First-principles data

formula; symmetry; case; functional; remark; result; observed
TiW2 intermetallic; #69; (100) face, 9.5 Å film; r²SCAN+rVV10; doubtful: it includes the strain energy of another functional's geometry; surface energy per unit area 3.58 J/m²; -
WGeSi; #107; (110) face, 13.9 Å film; WC; -; mean density of states in a window of roughly ±0.2 eV centred on EF 0.575 states/eV per atom; -
fluorite-type cobalt disilicide; -; (111) face, 12.3 Å film; DFT (PBEsol); -; surface energy per unit area 1.74 J/m²; -
wurtzite zinc sulphide; -; -; DFT (PBEsol); -; average volume per atom 19.2 Å³/atom; volume 19.81 Å³/atom (diffraction)
HfSn2SSe5; #8; -; PBE+D3(BJ); -; "unit-cell parameter a 13.90 Å; cell parameter along the b axis 3.766 Å; unit-cell parameter c 8.786 Å; density ρ 6.258 g/cc; mean NN distance 2.657 Å; β angle of the conventional unit cell 103.5 degrees"; -
β-tungsten diphosphide; -; (010) face, 22.3 Å film; DFT (PBE); doubtful: it includes the strain energy of another functional's geometry; surface energy per unit area 1.42 J/m²; -
TiCrSe2 (titanium chromium selenide); #164; (10-10) face, 9.5 Å film; DFT (PBE); -; surface energy per unit area 0.49 J/m²; -
sylvite (potassium chloride); -; -; DFT (PBEsol); -; ε(0) 5.3; static permittivity 4.8 (NaCl structure, 294 K, at 1 MHz)
PdSeS; P21/c; (010) surface, 11.5 Å film; DFT (PBEsol); -; surface energy per unit area 0.65 J/m²; -
PdTe2; -; (10-10) film, about 10 Å thick, with Se for the outermost Te; vdW-DF-cx; -; mean density of states in a window of roughly ±0.2 eV centred on EF 0.428 states/eV per atom; -
InAlSbAs; #156; (11-20) face, 19.7 Å film; PET-MAD-S 1.6 (machine-learned potential); -; surface energy per unit area 0.53 J/m²; -
yttrium monosulfide (YS); -; thin (001)-oriented layer, about 11 Å thick, with Sc for the outermost Y; HSE06 hybrid DFT; -; calculated energy band gap 0.00 eV; -